| Crystal | Space group | experiment | Method | Remark | V/N [Å³ per atom] |
|---|---|---|---|---|---|
| MgAlGaSe2Te2 | C2 | - | LDA | - | 27.6 |
| Ba2ScSnO6 | P4/mmm | - | PBEsol | - | 14.2 |
| Ir6Zn3Al2Ga | Cmmm | - | PBEsol | - | 13.4 |
| ordered Cd0.4Zn0.6Te0.3S0.1Se0.6 | Pm | - | PET-OMat-S (machine-learned potential) | - | 27.4 |
| CoCrP2 | P2_1/m | - | PBEsol | - | 11.4 |
| IrSiTe | P2_1/c | - | HSE06 | - | 19.1 |
| ZnGePAs | Cc | - | PBEsol | - | 21.0 |
| CaMg2S3 | P-3m1 | - | PBEsol | - | 19.0 |
| CoCu6Al | R-3m | - | SevenNet-l3i5 (machine-learned potential) | - | 12.1 |
| Rb2CaZn2SeS3 | Cm | - | LDA | - | 24.0 |
| Ta4Mn | I4/m | - | PET-OMat-S (machine-learned potential) | - | 16.8 |
| TiRu2Ni3Al4 | P4mm | - | r²SCAN | - | 12.7 |
| CaRhSb2 | R3m | - | PBEsol | - | 24.0 |
| Rb2GeClI3 | Immm | - | HSE06 | - | 41.6 |
| ZrTiNbN3 | I4mm | - | r²SCAN | - | 10.9 |
| PdNi2B | Cmcm | - | PET-OMat-S (machine-learned potential) | - | 10.5 |
| L12 AuAg3 | - | - | EAM (force field) | - | 16.8 |
| HfTiSi | Pnma | - | MACE-MPA-0 (machine-learned potential) | - | 17.0 |
| NbW | Amm2 | - | PET-OMAD-S (machine-learned potential) | - | 16.5 |
| VHf2SeS5 | Cm | - | r2SCAN+rVV10 | - | 21.5 |
| Ta2Ti2Cu3 | P3m1 | - | r2SCAN+SOC | - | 14.7 |
| Ti2MoCo2IrSi3 | Pm | - | PET-OMat-S (machine-learned potential) | - | 13.4 |
| NiPt2I9 | P321 | - | MACE-MPA-0 (machine-learned potential) | - | 33.7 |
| Ti2NbSi6 | C222 | - | r2SCAN+D3(BJ) | - | 13.9 |
| HgTlInPbBr4 | Cm | - | PBEsol+D3(BJ) | doubtful: it relaxed to a cell whose proportions differ from the given one's by over 8% | 29.6 |
| PtAuGa2 | Pmc21 | - | r²SCAN | - | 16.7 |
| chalcopyrite AgGaS2 | I-42d | volume = 21.15 Å³/atom (diffraction) | SevenNet-l3i5+D3(BJ) (machine-learned potential) | - | 21.3 |
| Sc2Mn3Zn3Cd | Cm | - | SevenNet-0 (machine-learned potential) | - | 15.7 |
| Rb2ZrCl6 | I4/m | Rb2ZrCl6 (Fm-3m): volume = 29.29 Å³/atom (diffraction) | SCAN+rVV10 | - | 28.1 |
| Co2HfGe2 | Fmmm | - | PBEsol | doubtful: it relaxed to a cell whose proportions differ from the given one's by over 8% | 14.0 |
| MgPbTeSe | P-1 | - | PBEsol | - | 26.9 |
| Ta3W2Mo | P2/m | - | r²SCAN | - | 16.8 |